Computed values

ThAuAl2 (space group Cmcm), (021) slab by r²SCAN => surface energy 1.21 J m-2
Hf13Ti26C26O (space group R-3), no spin by r²SCAN => heat of formation -0.91 eV/atom
Bi2Sn2S5 (space group P-3m1) by r²SCAN+rVV10 => shear modulus 24 GPa, Young modulus 61 GPa
Sr5Ta4O15 (space group P-3c1) by HSE => computed minimum vertical gap between the valence and conduction bands 4.67 eV, computed energy gap including spin-orbit interaction 4.57 eV [expt.: Sr5Ta4O15 (P-3m1): band gap = 4.51 eV (powder, optical absorption), band gap = 4.75 eV (powder)]
GdCoAl5 (space group P4/mmm) by r²SCAN+rVV10 => max. atomic moment 7.13 μB, saturation magnetisation μ_0M_s 0.00 T, modulus of the electron spin polarization P(EF) 0.00 %, E(lowest non-FM order) − E(FM) -31 meV per magnetic atom
Nb3Co2Si (space group Fd-3m) by r²SCAN => heat of formation -0.34 eV/atom
Heusler Ni2ZrGa (space group Fm-3m), (110) slab by r²SCAN => molecular NH3 adsorption energy (DFT, r2SCAN) -1.25 eV
Sr5Ga2Bi (space group I4/mcm) by r²SCAN+rVV10 => mean atomic volume 35.2 Å³ per atom
Hf5AlPb2 (space group I4/mcm) by r²SCAN => crystallographic density Dx 12.87 g/cm3, energy relative to the most stable decomposition products -29 meV atom⁻¹, cohesive energy of the solid 5.39 eV/atom, DOS at the Fermi level 0.78 per eV per atom
triiron aluminide (space group R-3m) by r²SCAN => heat of formation -0.19 eV/atom [expt.: Fe3Al (Fm-3m): formation enthalpy = -78 kJ/mol (assessed experimental data)]
Ni2V2O7 (space group P21/c) by r²SCAN+U => energy to create one oxygen vacancy on a crystal facet 3.56 eV
LuY17Ir6O36 (space group P1) by r²SCANh => magnetic moment per atom 0.00 μB per atom
ordered Sn0.5Ge0.5O2 (space group I4_1md) by the Wannier-Mott model (on r²SCAN's masses and permittivity) (remark: by the Wannier-Mott model) => computed electron–hole binding energy counted in the optical gap E_opt 0.16 eV
Ta4NbMo3 (space group Pmmm) by r²SCAN => magnetic moment per atom 0.00 μB per atom
Cu2MgIn2S5 (space group Cm) by r²SCAN => heat of formation -0.82 eV/atom
SrZn7O8 (space group P3m1) by HSE => mean atomic volume 12.9 Å³ per atom